| compound | symmetry | system | method | remark | result | measured |
|---|---|---|---|---|---|---|
| LaBiAl2O6 | Imm2 | - | r2SCAN+D3(BJ) | - | calculated widest gap near the Fermi level 3.887 eV; calculated gap between filled and empty levels 3.887 eV | - |
| KCdCl3 | Imma | Ga substituting for Cd, 1 in 6 | HSE06 | - | calculated widest gap near the Fermi level 2.648 eV; calculated gap between filled and empty levels 0.000 eV | - |
| pyrite-type SiN2 | - | point defect Rh_Si, 1 in 16 | HSE06 | - | calculated widest gap near the Fermi level 3.858 eV; calculated gap between filled and empty levels 0.997 eV; net spin moment of the cell 1 μB; largest spin moment on one atom 0.516 μB | - |
| Ba2Sc2O5 | Cm | point defect N_O (4-fold site), 1 in 20 | HSE06 | - | calculated widest gap near the Fermi level 2.393 eV; calculated gap between filled and empty levels 2.393 eV; net spin moment of the cell 1 μB; largest spin moment on one atom 0.715 μB | - |
| nickel oxide | R-3m | point defect Si_Ni, 1 in 14 | PBEsol | doubtful: the moment doesn't fit the electron count, so bands are partly filled on this k-mesh | calculated widest gap near the Fermi level 0.552 eV; calculated gap between filled and empty levels 0.000 eV | undoped NiO (R-3m): band gap 4.0 eV (powder, O K-edge x-ray emission and absorption) |
| YSc2In3N6 | Pmmm | - | r2SCAN+D3(BJ) | - | calculated widest gap near the Fermi level 0.695 eV; calculated gap between filled and empty levels 0.695 eV | - |
| MgCd3Zn2Se6 | Cm | - | HSE06 | - | calculated widest gap near the Fermi level 1.952 eV; calculated gap between filled and empty levels 1.952 eV | - |
| delafossite copper indium oxide | R-3m | point defect Ru_In, 1 in 7 | r2SCAN50 | - | calculated widest gap near the Fermi level 5.102 eV; calculated gap between filled and empty levels 5.102 eV; net spin moment of the cell 1 μB; largest spin moment on one atom 0.929 μB | - |